Calculated properties

Calculations on CuAuYMg [F4̄3m, no. 216] with DFT (PBEsol) yield an atomic volume of 19 A^3/atom. With DFT-LDA, we obtain for PdPtNb₂ [I4/mmm, no. 139] an atomic volume of 16 A^3/atom. Calculations on TiWSi₂C₄ [P3m1, no. 156] with BLYP yield an atomic volume of 12 A^3/atom. Calculations on InSb-IV [Cmcm, no. 63] (-1.2% [001] uniaxial strain) with r2SCAN meta-GGA (remark: doubtful: it relaxed to a cell whose proportions differ from the given one's by over 8%) yield an atomic volume of 28 A^3/atom. Experimentally, unstrained InSb (F-43m) has a volume of 33.85 Å³/atom (diffraction). Calculations on Al₃In₃NP₅ [P3m1, no. 156] (P = 4.5 GPa) with r2SCAN meta-GGA yield an atomic volume of 20 A^3/atom. Calculations on Zr2Ag3 [P4/nmm] (-2% biaxial strain in the (100) plane) with DFT (PBEsol) yield an atomic volume of 19 A^3/atom. With DFT (PBEsol), we obtain for ZnBa₂ [I4/mmm, no. 139] an atomic volume of 40 A^3/atom. Calculations on ZnRh₂Ba [C2/m, no. 12] with r2SCAN meta-GGA yield an atomic volume of 24 A^3/atom. With N12, we obtain for In₃N₂P [I4̄m2, no. 119] an atomic volume of 18 A^3/atom. Calculations on NiSrGe₃ [Fmm2, no. 42] with HSE06 hybrid DFT yield an atomic volume of 19 A^3/atom. Calculations on SrSe₃ [Pc, no. 7] with PET-OMAD-S (machine-learned potential) yield an atomic volume of 27 A^3/atom. Calculations on C₃Si₄Ge₇ [R3m, no. 160] with DFT-LDA yield an atomic volume of 17 A^3/atom. With r2SCAN meta-GGA, we obtain for MgY2Cu [Cmmm] an atomic volume of 24 A^3/atom. Calculations on PtWZr₆ [I4/mmm, no. 139] with r²SCAN-L yield an atomic volume of 21 A^3/atom. With WC, we obtain for FeNaS₃ [R3̄, no. 148] an atomic volume of 19 A^3/atom. With r²SCAN+D3(BJ), we obtain for Al₄Te₃SeAt₄ [P1, no. 1] (P = 1 GPa) an atomic volume of 34 A^3/atom. With DFT (PBEsol), we obtain for ScGe2InSeS4 [Cm] an atomic volume of 21 A^3/atom. With PET-OMat-S (machine-learned potential), we obtain for Zn₃Pd [Cmcm, no. 63] an atomic volume of 15 A^3/atom. With r²SCAN+rVV10, we obtain for Zn₂ScSbS₃O₃ [P1, no. 1] an atomic volume of 15 A^3/atom. With DFT (PBEsol), we obtain for Al₃RuWTi [Amm2, no. 38] an atomic volume of 15 A^3/atom. With r2SCAN meta-GGA, we obtain for Ag₄PdSr [P6̄m2, no. 187] an atomic volume of 21 A^3/atom. With r2SCAN meta-GGA, we obtain for Cd₄RbP₂As [R3̄m, no. 166] an atomic volume of 26 A^3/atom. Calculations on HgCd₃S₂Se₂ [R3m, no. 160] with HSE06 hybrid DFT yield an atomic volume of 27 A^3/atom. With r2SCAN meta-GGA, we obtain for Sr2Mn2OSe2F2 [I4/mmm] (at 12 GPa) an atomic volume of 16 A^3/atom.